Computed values

When rhombohedral gold aluminum sulfide AuAlS2 (space group R-3m) is calculated with PBEsol, the elastic constant C13 is 55.58 GPa, the elastic constant C33 is 352.1 GPa, the elastic constant C44 is 12.48 GPa, the Poisson's ratio (Hill average) is 0.342, the longitudinal speed of sound in a polycrystal is 4.498 km/s and the transverse speed of sound in a polycrystal is 2.204 km/s. We ran HSE12 on Ca4Bi2O (space group I4/mmm) and found that its calculated band gap is 1.72 eV. We ran SCAN on hexagonal LiZrNO (space group P-6m2) and found that its mean electron effective mass is 0.51 m_e. When orthorhombic rubidium lithium mercury telluride RbLiHgTe2 (space group Cmme) is calculated with r2SCAN, the density is 5.184 g/cm³, the mean distance to the nearest neighbour is 2.937 Å, the lattice constant a is 6.542 Å, the lattice constant b is 15.63 Å, the lattice constant c is 6.867 Å and the mean distance from Rb to its 16 nearest neighbours is 4.226 Å. When cubic InTe (indium monotelluride) (space group Fm-3m) is calculated with HSE03, the calculated band gap is 0.00 eV. Measurements on InTe (tetragonal TlSe-type, I4/mcm) find a band gap of 0.4 eV (77 K, scanning tunnelling spectroscopy). When rhombohedral CdAlAsSe (space group R3m) is calculated with PBEsol, the volume is 25.1 Å³/atom. When orthorhombic ordered MgSe0.25Te0.75 (space group Cmmm) is calculated with PET-OMat-S (machine-learned potential), the formation energy is -0.89 eV/atom. When tetragonal intermetallic Mg2Zr2Li (space group I4/mmm) is calculated with PET-OMat-S (machine-learned potential) (remark: doubtful: it relaxed to a cell whose proportions differ from the given one's by over 8%), the formation energy is 0.16 eV/atom. When tetragonal scandium titanium silicide ScTi2Si2 (space group P4/mbm) is calculated with PET-MAD-S 1.6 (machine-learned potential), the formation energy is -0.74 eV/atom. When Hf2GaN (space group P63/mmc) is calculated with LAK, the formation energy is -1.15 eV/atom. When tetragonal strontium scandium antimonide SrScSb (space group P4/nmm) is calculated with PBEsol, the resistivity times mean free path, ρλ (in the basal plane) is 24.05 10⁻¹⁶ Ω m², the resistivity times mean free path, ρλ (along c) is 32.55 10⁻¹⁶ Ω m², the Poisson's ratio (Hill average) is 0.240, the longitudinal speed of sound in a polycrystal is 4.027 km/s, the transverse speed of sound in a polycrystal is 2.354 km/s and the elastic Debye temperature is 252.7 K. When hexagonal intermetallic HfZr2 (space group P6/mmm) (-1.5% (0001) biaxial strain, out-of-plane dimension fixed) is calculated with HSE06 (remark: without LO-TO splitting), the highest zone-center phonon frequency is 162 cm-1. When monoclinic In3AlN3As (space group Cm) (keeping the Ga3AlN3As lattice) is calculated with N12, the density of states within about 0.2 eV of the Fermi level is 0.119 states/eV per atom. We ran PET-OMat-S+D3(BJ) (machine-learned potential) on trigonal Al3PAs2 (space group P3m1) (remark: without LO-TO splitting) and found that its highest zone-center phonon frequency is 436 cm-1. We ran PBEsol on tetragonal copper manganese iodide Cu2MnI4 (space group I-42m) (keeping the Cu2CoI4 lattice) and found that its highest zone-centre vibration of the computed cell is 202.5 cm⁻¹ and its largest spin moment on one atom is 4.250 μB. When tetragonal Ca4BiS2I (space group I4/mmm) is calculated with LDA (remark: without LO-TO splitting), the highest zone-center phonon frequency is 246 cm-1.